Simulation summary

[PET-MAD-S 1.6 (machine-learned potential)] Cd2Sn2Sb3P (space group C2): formation enthalpy = -0.1 eV atom⁻¹
[DFT (PBEsol)] Mg2ZnHg9S6Te6 (space group Cm): V/N = 29 Å³ per atom
[GFN1-xTB (tight binding)] rhombohedral Al₆As₇B (space group R3m, #160): V/N = 20 Å³ per atom
[LDA (VWN)] trigonal MnTe₄Ti (space group P3̄m1, #164), (0001) biaxial strain, ε = +3%: N(E) within ~0.2 eV of EF = 0.690 states/eV per atom, spin polarisation of the electronic states near the Fermi level = -27.00 %, maximum local spin moment = 2.909 Bohr magnetons
[hybrid DFT (HSE06)] cubic Br₆K₂Os (space group Fm3̄m, #225), [111] axis strained uniaxially by -2%: magnetization M = 0.2 μB/atom
[HSEsol] tetragonal Ag₂CoS₄Sn (space group I4̄, #82), (001) biaxial strain, ε = -1%: maximum local spin moment = 2.502 Bohr magnetons
[hybrid DFT (HSE06)] TlLiHgTe2 (space group I-4m2) (remark: doubtful): effective mass of electrons = 0.46 m0
[PBE0] rhombohedral Cs₃F₄In (space group R3m, #160): computed direct gap Eg,dir = 5.250 eV
[DFT (r2SCAN)] tetragonal TaTiW₂ (space group P4₂/mmc, #131): D_calc = 15.07 g/cc, mean distance to the closest neighbouring atom = 2.772 Å, lattice constant a = 6.401 Å, unit-cell parameter c = 6.416 Å
[DFT-LDA] hexagonal PtSe₈Ta₂W (space group P6̄m2, #187): N(E) within ~0.4 eV of EF = 0.544 states/eV per atom
[DFT (PBEsol)] tetragonal AlTi₂W (space group P4/mmm, #123): incompressibility = 153 GPa
[PET-OMat-S (machine-learned potential)] monoclinic ordered SnS₀.₇₅Te₀.₂₅ (space group C2/m, #12): incompressibility = 50 GPa
[r2SCAN+D3(BJ)] C6H6S6 (space group P21/c), at 1.5 GPa: effective mass of electrons = 1.40 m0
[HSE06+D3(BJ)] SbNSe (space group P21/c), -1% biaxial strain in the (001) plane: computed band gap = 1.5 eV
[vdW-DF2] orthorhombic CuFe₃Ni₇Pt (space group Pmmm, #47) (remark: doubtful: it includes the strain energy of another functional's geometry): formation enthalpy = 0.0 eV atom⁻¹
[DFT (PBEsol)] cubic AlIrMgRh (space group F4̄3m, #216): V/N = 14 Å³ per atom
[DD-RSH-CAM] tetragonal As₃Cd₂CsMg₂ (space group P4mm, #99): computed direct gap Eg,dir = 1.681 eV
[BEEF-vdW] cubic PbPd₇ (space group Fm3̄m, #225): V/N = 17 Å³ per atom
[DFT (PBEsol)] monoclinic BaO₉Si₄ (space group C2, #5): formation enthalpy = -2.9 eV atom⁻¹
[TASK] monoclinic ordered GaSe₀.₅S₀.₅ (space group Cm, #8): harmonic average of the effective mass of holes over crystal directions = 0.379 m0
[hybrid DFT (HSE06)] SiGe4C3 (space group I-42m): V/N = 14 Å³ per atom
[DFT (r2SCAN)] tetragonal CuNi₃P₄Sr₂ (space group P4̄m2, #115): N(E) within ~0.2 eV of EF = 0.470 states/eV per atom
[HSEsol] tetragonal BrCoLaNb₂O₇ (space group P4/mmm, #123), (001) biaxial strain, ε = -1.5%: maximum local spin moment = 2.687 Bohr magnetons
[hybrid DFT (HSE06)] BeCdHgSe3 (space group P3m1), +1% biaxial strain in the (0001) plane: lattice constant a = 4.151 Å, unit-cell parameter c = 10.20 Å, D_calc = 6.100 g/cc, mean distance to the closest neighbouring atom = 2.449 Å, min. Se–1NN distance = 2.182 Å, longest Se bond length in the first coordination shell = 2.639 Å
[MS0] 2H-AgAlO₂, (112̄0) biaxial strain, ε = -1.2%: photon energy at which the absorption coefficient reaches 10 μm⁻¹ = 2.926 eV, reflectance at 589 nm = 19.96 %, n at 589 nm = 2.615, imaginary part of the refractive index at 589 nm = 0.000, n at 193 nm = 0.825, imaginary part of the refractive index at 193 nm = 1.198
[DFT (r2SCAN)] cubic AsCu₃ (space group Pm3̄m, #221): V/N = 13 Å³ per atom [experiment: AsCu3 (P-3c1): volume 13.48 Å³/atom (diffraction)]
[HSE06+D3] orthorhombic AlFS (space group Amm2, #38) (remark: doubtful: two programs disagree under rev-vdW-DF2): unit-cell edge length b = 5.883 Å
[SevenNet-0 (machine-learned potential)] hexagonal AgAuLa₂Si₂ (space group P6̄m2, #187): elastic constant C44 = 23.71 GPa, Poisson's ratio νH in the Hill approximation = 0.362, longitudinal wave speed cL in a polycrystal = 3.798 km s⁻¹, transverse sound velocity vt of the polycrystalline aggregate = 1.766 km s⁻¹, ΘD (elastic) = 205.8 K
[DFT (PBEsol)] KIrTe2 (space group P-3m1): formation enthalpy = -0.5 eV atom⁻¹
[hybrid DFT (HSE06)] monoclinic Li₃O₄Ta (space group Pm, #6): computed band gap = 2.0 eV [experiment: Li3O4Ta (alloy, Fm-3m): band gap 4.65 eV]
[PET-MAD-S 1.6 (machine-learned potential)] monoclinic AsGeLa₄Te₂ (space group P2/m, #10): V/N = 32 Å³ per atom
[SevenNet-0 (machine-learned potential)] tetragonal Co₂Fe₉Mn (space group P4/mmm, #123): formation enthalpy = -0.1 eV atom⁻¹